Formula; Symmetry; System; Functional; Result; experiment
Bi-IV; Cmce; -; r2SCAN+rVV10; "theoretical density 10.95 g/cm³; decomposition energy (negative if stable) 123 meV atom⁻¹; crystal binding energy relative to isolated atoms 2.42 eV/atom; density of states at the Fermi level 0.45 per eV per atom"; "Bi (R-3m): cohesive energy 209.6 kJ/mol (enthalpy of atomisation); Bi (rhombohedral, R-3m): density 9.78 g/cm³ (293 K)"
monoclinic SrOs2O6; C2/m; -; r²SCAN; "theoretical density 8.07 g/cm³; decomposition energy (negative if stable) 19 meV atom⁻¹; crystal binding energy relative to isolated atoms 5.56 eV/atom"; -
orthorhombic LaGeO2N; P2_12_12_1; -; GGA-PBE; ΔEf -1.90 eV/atom; -
orthorhombic LuCmO3; Cmcm; -; r²SCAN; ΔEf -3.62 eV/atom; -
double perovskite barium zinc tungstate; -; -; r²SCAN; "theoretical density 7.67 g/cm³; decomposition energy (negative if stable) -18 meV atom⁻¹"; -
orthorhombic strontium niobium oxynitride; I2_12_12_1; -; r2SCANh; calculated bandgap energy 1.41 eV; SrNbO2N (alloy, I4/mcm): band gap 1.9 eV (optical absorption edge)
tetragonal NaMn2SbSe; P4mm; -; r²SCAN; net magnetic moment μ 0.00 Bohr magnetons per atom; -
Na3Pd3Hg2; I-42d; -; r²SCAN; volume 18.3 Å³ per atom; -
orthorhombic Li2CoS2; I2_12_12_1; -; a study of an altermagnet's splitting in HSE06 (with r2SCAN's k-mesh correction); average altermagnetic splitting ⟨ΔE⟩ from HSE06 0.041 eV; -
La2NiAlO6; C2/m; u: 12.0, double counting: following, kelvin: 600; PBEsol+DMFT at 600 K with U = 12 eV, paramagnetic; "maximum persistent local moment μ_loc (one Cartesian component, paramagnetic DMFT) 1.0 μ_B; max. local √⟨m_z²⟩ (DMFT) 1.38 μ_B"; -
orthorhombic Li6BBiN2; Cmmm; -; r²SCAN; ΔEf -0.77 eV/atom; -
ArNiF4; P21/c; -; HSE06; calculated bandgap energy 0.00 eV; -
triclinic CrZr(BO3)2; P-1; -; r2SCAN+U; "theoretical density 4.17 g/cm³; decomposition energy (negative if stable) 63 meV atom⁻¹"; -
Pb2BeF6; C2; -; GGA-PBE; ΔEf -2.64 eV/atom; -
cubic K3ScF6; -; -; r2SCAN+rVV10; ΔEf -3.55 eV/atom; -
monoclinic NaCrP2S6; C2/c; -; r2SCAN+rVV10; volume 21.8 Å³ per atom; -
Cu2Mn3O8; C2/m; -; r²SCAN; "theoretical density 5.36 g/cm³; decomposition energy (negative if stable) 16 meV atom⁻¹; crystal binding energy relative to isolated atoms 4.70 eV/atom"; density 5.23 g/cm³ (monoclinic, single crystal, directly measured density, not X-ray)
orthorhombic BaZn; Cmcm; -; r²SCAN; ΔEf -0.15 eV/atom; -
orthorhombic TaO2I; Cmcm; -; r2SCAN+rVV10; ΔEf -2.37 eV/atom; -
Na2Mg3C9Cl8; P-3m1; -; r2SCAN+rVV10; "theoretical density 2.22 g/cm³; decomposition energy (negative if stable) 32 meV atom⁻¹; crystal binding energy relative to isolated atoms 5.25 eV/atom"; -
chalcopyrite AIS; I-42d; -; r2SCANh; ΔEf -0.61 eV/atom; -
tetragonal CsAgCl3; I4/mmm; -; r2SCAN+rVV10; "theoretical density 4.29 g/cm³; decomposition energy (negative if stable) -40 meV atom⁻¹; crystal binding energy relative to isolated atoms 2.99 eV/atom; density of states at the Fermi level 0.18 per eV per atom"; -
monoclinic NpOsPt; Cm; -; GGA-PBE; net magnetic moment μ 1.15 Bohr magnetons per atom; -
rhombohedral KBaLu(BO3)2; R3m; -; r²SCAN; volume 13.4 Å³ per atom; -
orthorhombic LiEuSb; Pnma; -; r2SCAN+rVV10; "shear modulus G 32.3 GPa; Young's modulus of elasticity 76 GPa"; -
monoclinic lithium fluorosulfonate; C2/m; -; r2SCAN+rVV10; net magnetic moment μ 0.00 Bohr magnetons per atom; -
hexagonal UCuSn; P6_3/mmc; -; r²SCAN; "theoretical density 10.24 g/cm³; decomposition energy (negative if stable) 3 meV atom⁻¹; crystal binding energy relative to isolated atoms 4.41 eV/atom; density of states at the Fermi level 0.35 per eV per atom"; -
monoclinic Al3PS3; Pc; -; GGA-PBEsol; "fixed-lattice dE_g/dT near 300 K -0.773 meV/K; PBEsol high-frequency dielectric constant 5.8; static dielectric constant (PBEsol) 8.6; average energy of the IR-active phonons calculated with PBEsol 45 meV"; -
monoclinic CuMnMoO5; C2/c; -; r2SCAN+U; "largest atomic magnetic moment 4.17 μ_B; magnetic polarization J 0.00 T; energy of the lowest non-ferromagnetic order relative to the ferromagnetic state -22.3 meV per magnetic atom"; -
tetragonal Sc2Pt2In; P4/mbm; -; GGA-PBE; "theoretical density 10.18 g/cm³; decomposition energy (negative if stable) -11 meV atom⁻¹; crystal binding energy relative to isolated atoms 5.37 eV/atom; density of states at the Fermi level 0.58 per eV per atom"; -
TlAlCrF7; Cmcm; -; r2SCAN+rVV10; energy of the lowest non-ferromagnetic order relative to the ferromagnetic state -27 meV per magnetic atom; -
tetragonal gallium vanadate; I-4; -; GGA-PBE; net magnetic moment μ 0.00 Bohr magnetons per atom; -